DFT results

crystal, symmetry, system, method, average volume per atom [Å³ per atom], measured
HfW, "Fd-3m, No. 227", -, r2SCAN+SOC, 18.1, -
ZrNb₂Si₂C₅, "P3m1, No. 156", -, r2SCAN+D3(BJ)-ATM, 13.0, -
Ba₂P, "I4/mmm, No. 139", -, PBEsol, 33.6, -
Cs₂Na₂SIBr, "I4mm, No. 107", -, r²SCAN, 40.1, -
HfMoSi2C4, P3m1, +2% biaxial strain in the (0001) plane, HSE03, 12.6, -
WNbSiN, "Pmm2, No. 25", -, r²SCAN, 13.2, -
NbAg3Au, Cm, -, vdW-DF2, 19.7, -
In2Ga3N5, I-4m2, -, r2SCAN+D4, 12.8, -
RbCrS2, R3m, -, HSE12, 21.6, -
Ca₄Ag₃AuSb₄, "Imm2, No. 44", -, r²SCAN, 25.7, -
LiCu₃, "Pm-3m, No. 221", -, rev-vdW-DF2, 12.0, -
MgYCuZn, F-43m, -, HSE06, 19.3, -
Ag₂ZnGeSe₂Te₂, "C2, No. 5", -, HSE06, 27.9, -
BaSrAlGe, "Amm2, No. 38", -, HSE06, 33.6, -
Mg₃HfZr₂Ir₃Al₃, "Imm2, No. 44", -, r²SCAN, 16.5, -
LaCoIrGe₂, "I-4m2, No. 119", -, r2SCAN-L, 18.1, -
NiAs-type magnesium selenide, -, -, MS0, 20.5, -
infinite-layer SrCuO₂, "P4/mmm, No. 123", +0.8% biaxial strain in the (001) plane, PET-OMAD-S (machine-learned potential), 13.1, -
Al₃PSb₂, "I-4m2, No. 119", +0.5% biaxial strain in the (110) plane, PET-OMAD-S+D3(BJ) (machine-learned potential), 25.2, -
Rb₂KCu₃Cl₆, "C2/m, No. 12", -, r²SCAN, 38.6, -
SiCl₃, "R-3, No. 148", at 6 GPa, PET-OMAD-S+D3(BJ) (machine-learned potential), 20.8, -
ordered Ti₃Ni₂In₀.₅Ga₀.₅, "I4/mmm, No. 139", -, HSE06, 14.7, -
ordered Zn₀.₅Hg₀.₅TiO₃, "R3, No. 146", +2.4% uniaxial strain along [0001], r²SCAN, 11.4, -
rock-salt boron nitride, -, -, HSE06, 5.2, BN (F-43m): volume = 5.91 Å³/atom (diffraction)
Cs2TiCl6, Fm-3m, -, mBEEF, 32.1, volume = 29.64 Å³/atom (diffraction)
ordered Cd₀.₅Hg₀.₅S₀.₂₅Te₀.₇₅, "P3m1, No. 156", -, r²SCAN, 32.9, -
La₇In, "Fm-3m, No. 225", +4.5% uniaxial strain along [110], HISS, 36.8, -
BeCdSe₂, "Cm, No. 8", -, r²SCAN, 22.3, -
Cs₂AlCl₅, "I4mm, No. 107", -, r²SCAN, 34.5, -
ordered In₀.₂₅Ga₀.₂₅Al₀.₅Sb, "I-4, No. 82", -, r²SCAN, 30.6, -
MgGa₂, "P6/mmm, No. 191", -, HSE06, 18.6, MgGa2 (P63/mmc): volume = 19.01 Å³/atom (diffraction)
double perovskite Ba₂ScSbO₆, -, -, r²SCAN, 13.9, -